First-principles data

At the LAK level, BaZn2AlP3 in P42/mmc shows a mass density of 4.07 g/cc and an energy relative to the most stable decomposition products of 118 meV atom⁻¹.

At the r2SCAN level, Li2CuSiO4 in I-42m shows a V/N of 10.0 A^3/atom.

According to r2SCAN, LuBiO3 in P3m1 has a mass density of 10.19 g/cc, an energy relative to the most stable decomposition products of 127 meV atom⁻¹ and a cohesive energy of 5.47 eV atom⁻¹.

According to r2SCAN+rVV10, Zn(OH)2·3H2O in Cc has a V/N of 7.4 A^3/atom.

According to r2SCAN, kalininite (ZnCr2S4) has a ΔE_f of -1.07 eV atom⁻¹.

At the derived from r2SCAN and from the RPA on formation and cohesion (on PBE's orbitals) level, CaF2-type NiSi2 shows a shift in formation energy E_f due to the RPA correction of 0.11 eV atom⁻¹.

At the r2SCAN level, B2 VRu in Pm-3m (no spin) shows a mass density of 9.48 g/cc, a cohesive energy of 5.76 eV atom⁻¹ and an electronic density of states at the Fermi level N(E_F) of 1.491 per eV per atom.

According to PBE, RbVN2 in I-42d has a computed smallest direct gap of 0.69 eV.

At the HSE06 level, Cs3AgTe2 in R-3c shows a computed smallest direct gap of 2.65 eV.

According to r2SCAN, Eu2ZnSb2 in Pmmn has a net spin moment of 2.80 μB per atom.

According to r2SCAN+rVV10, Nd4O5(O2)2 in C2/m has an incompressibility of 79 GPa.

According to r2SCAN+U, MnGeO3 in Pmma has a mass density of 5.67 g/cc and an energy relative to the most stable decomposition products of 67 meV atom⁻¹. As measured, MnGeO3 (orthopyroxene (enstatite type), Pbca) has a density of 4.777 g/cm³ (X-ray lattice constants).

At the PBE level, HfTiCu in Cmcm shows a mass density of 9.38 g/cc, an energy relative to the most stable decomposition products of 70 meV atom⁻¹, a cohesive energy of 5.15 eV atom⁻¹ and an electronic density of states at the Fermi level N(E_F) of 1.31 per eV per atom.

According to r2SCAN, LaMgCu2 in R-3m has a computed bandgap energy of 0.00 eV.

According to r2SCAN, Mg2VO3 in Imm2 has a mass density of 4.29 g/cc, an energy relative to the most stable decomposition products of 24 meV atom⁻¹ and a cohesive energy of 5.48 eV atom⁻¹.

At the r2SCAN+rVV10 level, CsGaB2O5 in C2 shows a V/N of 15.7 A^3/atom.

According to PBE, shandite-type Co3InSnS2 has a mass density of 7.11 g/cc, an energy relative to the most stable decomposition products of -32 meV atom⁻¹ and a cohesive energy of 4.17 eV atom⁻¹.

According to r2SCAN, Fe2BO4 in Pnma has a V/N of 9.3 A^3/atom. In the lab, Fe2BO4 (P21/c) shows a volume of 9.83 Å³/atom (diffraction).

According to r2SCAN, Be2(BO3)Br in R-3c has a ΔE_f of -2.50 eV atom⁻¹.

At the r2SCANh level, BaSeO4 in Pnma shows a net spin moment of 0.00 μB per atom.

According to r2SCAN+rVV10, Cs2SnSe3 in C2/m has a V/N of 39.3 A^3/atom. When it is measured, the volume is 41.20 Å³/atom (diffraction).

At the r2SCAN+rVV10 level, RbReNCl5 in P-1 shows a largest site-resolved magnetic moment of 0.92 μ_B, a J_s of 0.00 T and a FM stabilisation energy against the most favourable competing order of -103 meV per magnetic atom.

At the HSE06 level, KBiP2S6 in P21 shows a computed smallest direct gap of 3.16 eV. Experiment gives it a band gap of 2.3 eV (powder, 295 K, UV-vis diffuse reflectance).

At the PBEsol level, LiSnS2 in P-3m1 shows a ΔE_f of -0.73 eV atom⁻¹.